DFT results

## tetragonal cesium superoxide, biaxial ε<sub>∥</sub> = +1%, (001) plane
r2SCAN results
lowest zone-centre optic mode frequency (negative when imaginary): 124.5 cm-1

## 1T-HfS2 in P-3m1, +2.4% biaxial strain in the (0001) plane
GW (G0W0@LDA) results
theoretical minimum direct band gap: 2.876 eV

## InGe in F-43m
SevenNet-0 (machine-learned potential) results
bulk elastic modulus: 42 GPa

## CoZrO<sub>3</sub> in R3c
SevenNet-0 (machine-learned potential) results
remark: without LO-TO splitting
maximum zone-center phonon frequency (no LO-TO splitting): 684 cm-1

## SnSi<sub>3</sub>Ge<sub>4</sub> in P3m1, biaxial ε<sub>∥</sub> = +1%, (11-20) plane
PBE results
theoretical bandgap: 0.00 eV

## Si<sub>2</sub>CGe in P3m1, under uniaxial strain of -1.2% in the [0001] direction
r2SCAN results
lowest zone-centre optic mode frequency (negative when imaginary): 111.8 cm-1

## dinickel germanide in P6<sub>3</sub>/mmc, at a pressure of 10 GPa
PBEsol results
volume: 10.9 Å3/atom

## Be<sub>5</sub>Sc in P6/mmm, biaxial ε<sub>∥</sub> = -1%, (0001) plane
PBEsol results
N(E) within ~0.2 eV of E<sub>F</sub>: 0.286 states/eV per atom

## InAlN<sub>2</sub> in P3m1
SevenNet-0 (machine-learned potential) results
volume: 13.3 Å3/atom

## germanium diselenide in P-3m1
r2SCAN results
remark: doubtful: it includes the strain energy of another functional's geometry
formation energy from the elements: -0.15 eV/atom
measured: GeSe2 (phase not stated): formation enthalpy = -93.2 kJ/mol (298.15 K)

## fcc gold
LDA results
bulk elastic modulus: 198 GPa
measured: bulk modulus = 173.2 GPa (fcc, 293 K)

## KNaFeF<sub>4</sub> in I4mm, at a pressure of 9 GPa
PET-OMat-S (machine-learned potential) results
volume: 13.3 Å3/atom

## GeSSe in P-3m1
LDA results
remark: doubtful: it includes the strain energy of another functional's geometry
formation energy from the elements: -0.25 eV/atom

## ZnCd3Te4 in P-43m, -3.6% uniaxial strain along [110]
bond-order (force field) results
remark: without LO-TO splitting
maximum zone-center phonon frequency (no LO-TO splitting): 226 cm-1

## Pd<sub>8</sub>GeSi<sub>7</sub> in Cm
SevenNet-0 (machine-learned potential) results
remark: doubtful: it relaxed to a cell whose proportions differ from the given one's by over 8%
lowest zone-centre optic mode frequency (negative when imaginary): 49.46 cm-1

## cubic perovskite lead metastannate
PBEsol results
volume: 14.2 Å3/atom
measured: PbSnO3 (Fd-3m): volume = 15.39 Å³/atom (diffraction)

## ZrNbN<sub>2</sub> in P4/mmm
PBEsol results
remark: doubtful
Fermi-surface average of v<sub>F</sub>: 8.254 10⁵ m/s

## Zn3SeTe2 in P-3m1
PBE results
N(E) within ~0.2 eV of E<sub>F</sub>: 0.393 states/eV per atom

## InSbNP in P3m1, biaxial ε<sub>∥</sub> = -1%, (0001) plane
PBE+D3(BJ) results
volume: 22.2 Å3/atom

## TaSi<sub>3</sub>C<sub>2</sub>Ge<sub>2</sub> in Pm, under uniaxial strain of +1.6% in the [100] direction
PBEsol results
N(E) within ~0.2 eV of E<sub>F</sub>: 0.184 states/eV per atom

## CdZnV<sub>2</sub>O<sub>7</sub> in C2
LDA results
formation energy from the elements: -2.25 eV/atom

## NaLaHf<sub>2</sub>O<sub>6</sub> in Amm2, relaxed from the Cm phase
PBE results
volume: 13.9 Å3/atom

## In<sub>4</sub>Ga<sub>2</sub>P<sub>3</sub>As<sub>3</sub> in Cm, biaxial ε<sub>∥</sub> = -1.5%, (001) plane
PBE results
volume: 25.7 Å3/atom

## YSc2Ga3N6 in C2
PBEsol results
lattice parameter along the a axis: 5.516 Å
cell length b: 9.290 Å
c-axis length: 5.489 Å
density: 5.972 g cm⁻³
mean distance to the closest neighbouring atom: 2.125 Å
angle between the a and c axes of the conventional cell: 111.1 °

## Ga<sub>3</sub>InN<sub>4</sub> in R-3m, at a pressure of 20 GPa
PBEsol results
volume: 9.4 Å3/atom

## rock-salt nickel oxide, biaxial ε<sub>∥</sub> = -2%, (001) plane
MACE-MPA-0 (machine-learned potential) results
remark: not the ground state
volume: 9.3 Å3/atom
measured: unstrained NiO (Fm-3m): volume = 9.12 Å³/atom (diffraction)

## rock-salt lead telluride in Fm-3m
PBEsol results
remark: without LO-TO splitting
maximum zone-center phonon frequency (no LO-TO splitting): 45 cm-1
measured: highest zone-centre phonon = 31.69 cm⁻¹ (300 K, zone-centre TO phonon)

## SnPbSSe in R3m
r2SCAN results
remark: without LO-TO splitting
maximum zone-center phonon frequency (no LO-TO splitting): 189 cm-1

## osmium in P6<sub>3</sub>/mmc, at a pressure of 2.5 GPa
PBEsol results
N(E) within ~0.2 eV of E<sub>F</sub>: 0.586 states/eV per atom
Fermi-surface average of v<sub>F</sub>: 8.034 10⁵ m/s
melting point: 3441 K
measured: Os (hexagonal, P63/mmc) at ambient pressure: melting point = 3300 K

## Al4Se3S in P3m1, -1.5% biaxial strain in the (0001) plane
PET-OMAD-S+D3(BJ) (machine-learned potential) results
strain energy: 3.804 meV/atom
average of the two in-plane principal stresses (tension taken as positive): -1.888 GPa

## K<sub>2</sub>TaSbO<sub>6</sub> in P4/mmm
PBEsol results
volume: 12.6 Å3/atom

## BaCaTi<sub>2</sub>O<sub>6</sub> in Fm-3m, biaxial ε<sub>∥</sub> = +3%, (110) plane
LDA results
theoretical bandgap: 1.55 eV